Computed values

At the DFT-PBE level, a Sn_In center (site 3 of 4) in AsIn4P3 in R3m (1 out of 16) (remark: doubtful: it includes the strain energy of another functional's geometry) shows a substitution energy of 0.90 eV.
At the DFT-PBE level, the (11-20) surface of AsAuGaP in R3m (7.8-Å-thick slab) shows an electron affinity of 4.60 eV.
According to DFT (r2SCAN), N6Sc5Y in Pmmm has a calculated widest gap near the Fermi level of 0.361 eV and a calculated gap between filled and empty levels of 0.361 eV.
At the DFT (LDA) level, a neutral Se_i center in S2Se2SiSn in Pm (24 atoms per supercell, pure elements as reference) (remark: doubtful: it includes the strain energy of another functional's geometry) shows a formation energy of 0.65 eV.
At the PBE+D3(BJ) level, the (110) surface of gallium antimonide-I (8.6-Å-thick slab) shows an electron affinity of 3.97 eV. Experimentally, it has an electron affinity of 4.06 eV (single crystal, (110) face, photoelectric threshold minus gap).
According to PBE+D4, an Ag_Mg center (site 1 of 3) in AsMg3P in Pm (1 out of 18) (remark: doubtful: it includes the strain energy of another functional's geometry) has a substitution energy of 1.37 eV.
At the DFT-PBE level, Li2TaNbO6 in R3 (remark: doubtful: it includes the strain energy of another functional's geometry) shows a formation energy of -2.63 eV per atom.
At the DFT-PBEsol level, CHf2O in R-3m shows a lattice constant a of 3.223 Å and a lattice constant c of 15.86 Å.
At the PET-MAD-S 1.6 (machine-learned potential) level, BaMg2Sr in Cm shows a bulk modulus of 17 GPa.
At the DFT-PBEsol level, a N_O center (site 2 of 3) in thortveitite-type indium disilicate (7.14% N doping) shows a net spin moment of the cell of 1 μB and a largest spin moment on one atom of 0.493 μB.
According to DFT (r2SCAN), a neutral Se interstitial in MgZnSe2 in R-3m (28-atom cell) has a largest shift of a host atom of 1.079 Å.
According to optB88-vdW, a neutral v_Sb center (next to 1 Al and 3 Ga) in AlAs2Ga4Sb3 in R3m (simulation box of 30 atoms) has a density of states within about 0.4 eV of the Fermi level of 0.164 states/eV per atom.
At the PET-OMAD-S (machine-learned potential) level, LiP5 in Pna21 shows a formation energy of -0.21 eV per atom.
At the DFT (LDA) level, a sheet of MnOF in Pnma (1 layer) shows a density of states within about 0.2 eV of the Fermi level of 0.256 states/eV per atom, a spin polarisation near the Fermi level of 100 % and a largest spin moment on one atom of 3.931 μB.
According to DFT (r2SCAN), a neutral v_N center (next to 5 Hf and 1 Zr) in Hf4N5Zr in I4/m (30 atoms per supercell, pure elements as reference) has a formation energy of 3.65 eV.
According to DFT (LDA), HZO in P212121 (remark: doubtful: it includes the strain energy of another functional's geometry) has an energy of mixing from HfO2 and ZrO2 in the Pbca structure of 0.400 meV/atom.
According to DFT-PBE, ErLaO3 in P3m1 has a largest spin moment on one atom of 2.868 μB. Measurements on ErLaO3 (Pnma) find an ordered moment of 6.78 μB (for Er, 1.5 K, neutron powder diffraction).
According to PBEsol+D3(BJ), an isolated sheet of SSeSi in P3m1 (2-layer slab) has an electron effective mass of 0.25 electron masses.
According to DFT-PBEsol, an Au_Mg center in Ca2InMg3 in R-3m (1 out of 12) has a lattice constant a of 5.973 Å, a lattice constant c of 15.02 Å, a mean distance from the doped site to its 6 nearest neighbours of 2.909 Å and a change in volume per atom of -2.591 %.
According to DFT-PBEsol, the (110) surface of Li3Cd in Fm-3m (7.0 Å film) has a surface energy of 0.68 J/m².
At the EAM (force field) level, the (110) surface of CoFeNi2 in Pmmm (4.0-Å-thick slab) shows a surface energy of 1.73 J/m².
At the DFT-PBE level, the (001) surface of MnNb2Si6 in C222 (19.6-Å-thick slab) shows a mean distance to the nearest neighbour of 2.508 Å, a distance between the film's outermost nuclei of 17.32 Å and a shortest distance between two atoms of 2.462 Å.
At the r2SCANh level, the (100) surface of Pb3STe2 in I4/mmm (11.1 Å film) (remark: doubtful: the step to a band edge, which was taken from another method's bands, may not hold here) shows an electron affinity of 4.22 eV.
According to PET-MAD-S 1.6 (machine-learned potential), a neutral v_Se center (site 3 of 4) in Se4TaTe4W3 in P3m1 (36 atoms per supercell, pure elements as reference) (remark: doubtful: it includes the strain energy of another functional's geometry) has a formation energy of 2.82 eV.